First-principles data

Measurements on unstrained PdTe (P63/mmc) find a volume of 21.17 Å³/atom (diffraction).
Task: estimate the PBEsol result for kotulskite (PdTe) (P63/mmc) (-1.2% uniaxial strain along [1-100]).
Answer: volume per atom 21.0 Å3/atom

Q: What does r2SCAN give for MoZn2Al (P4/mmm, No. 123)?
A: The volume per atom is 14.2 Å3/atom.

Task: estimate the HSE06 result for Cs2NaZnF6 (Fm-3m, No. 225) (under 4 GPa).
Answer: volume per atom 15.6 Å3/atom

When unstrained Ca3SiO5 (R3m) is measured, the volume is 13.10 Å³/atom (diffraction).
Task: estimate the rigid-ion Morse (force field) result for rhombohedral Ca3SiO5 (R3m) (-2.4% biaxial strain in the (10-10) plane).
Answer: volume per atom 13.6 Å3/atom

Task: estimate the PBEsol result for CsInBr2 (R-3m, No. 166) (ε_biax = +2.25% in the (0001) plane).
Answer: volume per atom 40.5 Å3/atom

Task: estimate the optB88-vdW result for Sr2Ag8ZnHg (P-6m2).
Answer: volume per atom 22.3 Å3/atom

Q: What does r2SCAN give for NaICl2 (P6_3/mmc, No. 194)?
A: The volume per atom is 32.1 Å3/atom.

Task: estimate the HSE06+D3 result for AlBrI2 (Cm, No. 8).
Answer: volume per atom 40.9 Å3/atom

Task: estimate the rigid-ion Morse (force field) result for Ba3Ca4O7 (Immm).
Answer: volume per atom 16.6 Å3/atom

Q: What does rVV10 give for α-elemental nitrogen (Pa-3, No. 205) (under 4.5 GPa)?
A: The volume per atom is 14.3 Å3/atom.

Q: What does MS0 give for BaZn3Si (I4mm, No. 107)?
A: The volume per atom is 21.0 Å3/atom.

Task: estimate the optB86b-vdW result for NbMoCN (R3m, No. 160).
Answer: volume per atom 10.9 Å3/atom

Task: estimate the PBEsol+D3(BJ) result for BaSrAuP (F-43m).
Answer: volume per atom 26.3 Å3/atom

Task: estimate the SevenNet-0+D3(BJ) (machine-learned potential) result for GaAl2BP4 (P3m1, No. 156) (ε_biax = +0.5% in the (0001) plane).
Answer: volume per atom 17.9 Å3/atom

Task: estimate the SevenNet-l3i5 (machine-learned potential) result for MoPt3Al2 (P4/mmm, No. 123).
Answer: volume per atom 14.9 Å3/atom

Q: What does r2SCAN give for Mg2Cd2ZnS5 (Imm2, No. 44)?
A: The volume per atom is 23.1 Å3/atom.

Task: estimate the MS0 result for InGaPSb (Pmm2, No. 25).
Answer: volume per atom 27.3 Å3/atom

Q: What does r2SCAN+rVV10 give for NbPd2Al (P4/mmm, No. 123)?
A: The volume per atom is 14.9 Å3/atom.

Q: What does r2SCAN+rVV10 give for niobium gallium carbide MAX phase?
A: The volume per atom is 14.3 Å3/atom.

In experiments on BeO (P63mc), the volume is 6.90 Å³/atom (diffraction).
Q: What does LDA give for wurtzite BeO (P63mc)?
A: The volume per atom is 6.8 Å3/atom.

Experimentally, Fe (Im-3m) has a volume of 11.73 Å³/atom (diffraction).
Task: estimate the EAM (force field) result for omega-elemental iron (P6/mmm, No. 191).
Answer: volume per atom 11.8 Å3/atom

Task: estimate the r2SCAN result for InAl4Sb5 (Cm, No. 8).
Answer: volume per atom 30.5 Å3/atom

Task: estimate the PET-OMAD-S (machine-learned potential) result for Mg3ZnSTe3 (R3m, No. 160).
Answer: volume per atom 29.1 Å3/atom

As measured, unstrained Ba2LaNbO6 (C2/m) has a volume of 16.10 Å³/atom (diffraction).
Task: estimate the HSE06 result for Ba2LaNbO6 (C2/m) (-2% uniaxial strain along [100]).
Answer: volume per atom 15.9 Å3/atom